Simulation summary

## Zn2AlBiO6 (#146), (11-20) in-plane biaxial strain of -2%
r2SCAN results
static dielectric constant ε0: 15

## Nb3In (Pm-3n)
r2SCAN+SOC results
mean atomic volume: 19 Å³ per atom
measured: volume = 18.64 Å³/atom (diffraction)

## ScAgSe2 (P3m1), on the lattice of ScAgS2
HSE06 results
calculated smallest direct gap: 2.357 eV

## beryllium telluride (BeTe) (#216)
PBEsol results
formation enthalpy: -0.4 eV per atom

## Al2Ga2PAs2Sb (P1)
HSE06 results
formation enthalpy: -0.5 eV per atom

## rock salt scandium monosulfide, uniaxial [110] strain of +3.6%, laterally clamped
PBEsol results
near-Fermi-level density of states (DOS, window half-width ≈ 0.2 eV): 0.530 states/eV per atom
average Fermi velocity: 7.102 10⁵ m/s
E(ε) − E(0): 11.97 meV per atom
longitudinal stress in uniaxial tension (+) or compression (−): 6.092 GPa

## Zn4HgS5 (#160)
r2SCAN results
lowest zone-centre optic mode frequency (negative when imaginary): 25.77 cm^-1
basal-plane (⊥ c) lattice thermal conductivity at T = 300 K: 4.023 W/m-K

## InGa6N5As2 (R3m)
r2SCAN results
formation enthalpy: -0.3 eV per atom

## SnCoGe (#216)
HSE06 results
mean atomic volume: 17 Å³ per atom

## KRhSSe (R3m)
PBEsol results
mean atomic volume: 21 Å³ per atom

## beryllium selenide (BeSe) (#136), [001] axis strained uniaxially by -2%
PBEsol results
remark: without LO-TO splitting
highest phonon wavenumber at q = 0 (without LO–TO splitting): 581 cm^-1
measured: BeSe (F-43m): highest zone-centre phonon = 501 cm⁻¹ (film, Raman scattering)

## H5NI2 (#44)
rVV10 results
lowest zone-centre optic mode frequency (negative when imaginary): 54.11 cm^-1